Computed values

Formula; Space group; Functional; Cell volume per atom [Å³ per atom]; experimental value
KAgO; I4/mmm; r2SCAN+D3(BJ)-ATM+SOC; 21.5; volume 22.40 Å³/atom (diffraction)